At the PBEsol level, HgZn2MgTe4 (Pm, #6) shows a hole mass (harmonic mean over directions) of 0.155 m_e.
According to HSE06, V2MoO8 (Cmm2) (+1% uniaxial strain along [001]) (remark: doubtful: it relaxed to a cell whose proportions differ from the given one's by over 8%) has a volume of 14.3 Å³ per atom. Experiment gives unstrained V2MoO8 (Cmm2) a volume of 13.18 Å³/atom (diffraction).
At the revTPSS level, NbFePbSrO6 (F-43m, #216) (remark: not the ground state) shows a formation energy of -2.07 eV per atom.
According to SCAN, TiGe (Cmcm, #63) has a density of states within about 0.4 eV of the Fermi level of 0.510 states/eV per atom.
According to r2SCAN+D3(BJ), Ti2SiPTe2 (P-4m2, #115) (remark: without LO-TO splitting) has a highest zone-center phonon of 393 cm⁻¹.
According to v2-sregTM, Pr2LiO3H (Immm, #71) has a magnetic moment of 0.57 μB per atom.
At the HSE06 level, LiAgGa2Se4 (I-4) shows a computed band gap of 2.30 eV. In experiments on Li0.5Ag0.5GaSe2 (alloy, I-42d), the band gap is 2.2 eV.
According to RS-DDH, N2S3O2 (C2/c, #15) (under 4 GPa) has a computed band gap of 2.32 eV.
At the TASK level, Ca2KRbSb2 (P4mm, #99) (remark: doubtful) shows a hole mass (harmonic mean over directions) of 2.780 m_e.
According to r²SCAN, ordered Ga0.25Al0.75As (Cm, #8) has a volume of 22.9 Å³ per atom.
At the HSE06 level, ordered Mo0.75W0.25 (Pm-3n, #223) (fixed Ta3W cell) shows a computed band gap of 0.00 eV.
At the r²SCAN level, Al2Ga3N2P3 (I-4m2, #119) shows a lowest optical phonon at the zone centre (negative if imaginary) of 89.46 cm⁻¹, a mean lattice thermal conductivity at 300 K of 27.99 W/(m K), a lattice thermal conductivity across the c axis at 300 K of 32.32 W/(m K) and a mean lattice thermal conductivity at 300 K with a single isotope of each element of 28.70 W/(m K).
At the PBEsol level, Li2SiS3 (Cc, #9) shows a static dielectric constant of 7.1.
According to PBEsol+DMFT, MnLiCsTe2 (I-4m2, #119) (+1.6% biaxial (001) strain at constant perpendicular cell length) (remark: not the ground state) has a largest lasting moment of a d shell in the paramagnet of 4.822 μB and a largest instantaneous moment of a d shell of 4.841 μB.
At the GFN1-xTB (tight binding) level, AlB3N4 (P-43m, #215) shows a volume of 7.2 Å³ per atom.
At the HSE12s level, NbCr2 (I41/amd) shows a computed band gap of 0.00 eV.
At the HISS level, Cu2SrBaSi2 (P-3m1, #164) shows a density of states within about 0.2 eV of the Fermi level of 0.467 states/eV per atom.
At the optB88-vdW level, Sb3As (R-3m, #166) shows a computed band gap of 0.00 eV.
At the GFN1-xTB (tight binding) level, Ti4C3 (Cmmm) shows a volume of 11.1 Å³ per atom.
According to PBEsol, In2S2Se (Immm, #71) (remark: doubtful) has a hole mass (harmonic mean over directions) of 0.393 m_e.
At the MS1 level, ScCo2Sn (Fm-3m) (-1.5% biaxial strain in the (001) plane) shows a magnetic moment of 0.31 μB per atom. In experiments on unstrained ScCo2Sn (Fm-3m), the saturation moment per atom is 0.255 μB (at 4.2 or 5 K).
According to PBEsol, Zn5Cd2Te7 (R3m, #160) has an elastic Debye temperature of 200.2 K.
According to PBEsol, Al2Cu2Rh (P3m1, #156) has an elastic constant C33 of 278.4 GPa, an elastic constant C44 of 39.44 GPa, a Poisson's ratio (Hill average) of 0.338, a longitudinal speed of sound in a polycrystal of 5.573 km/s, a transverse speed of sound in a polycrystal of 2.756 km/s and an elastic Debye temperature of 380.4 K.
According to PBEsol, Ag2GeTe2S (Cmc21, #36) (under 1 GPa) has a volume of 26.5 Å³ per atom.
According to optB88-vdW, Hf3S5Te (P3m1, #156) has a computed band gap of 0.00 eV.
At the r2SCAN-L level, PtSiS (Pca21, #29) (under 10 GPa) shows a computed band gap of 1.48 eV.
At the r²SCAN level, Pb2Ni2BaO7 (I4/mmm, #139) (fixed BaNi2Sn2O7 cell) (remark: without LO-TO splitting) shows a highest zone-center phonon of 737 cm⁻¹.
According to HSE06, HgCd2Mg2SeTe4 (Cm, #8) (biaxially strained by -3% in the (010) plane) has a longest distance from Mg to its first shell of neighbours of 2.781 Å and a strain normal to the (010) plane of 2.911 %.
At the rVV10 level, Y5C (R-3m, #166) (remark: without LO-TO splitting) shows a highest zone-center phonon of 389 cm⁻¹.
At the PBEsol level, GaAl4As4Bi (I-4m2, #119) shows a volume of 24.5 Å³ per atom.
According to r²SCAN, Li2RbPS4 (I-42m) has a density of 2.380 g/cm³, a mean distance to the nearest neighbour of 2.329 Å, a lattice constant a of 6.590 Å, a lattice constant c of 8.308 Å and a mean distance from the Li site to its 4 nearest neighbours of 2.580 Å.
According to PET-OMAD-S (machine-learned potential), GaCu2LaGe (I4mm, #107) has an elastic constant C44 of 26.24 GPa, a Poisson's ratio (Hill average) of 0.335, a longitudinal speed of sound in a polycrystal of 4.196 km/s, a transverse speed of sound in a polycrystal of 2.092 km/s and an elastic Debye temperature of 268.0 K.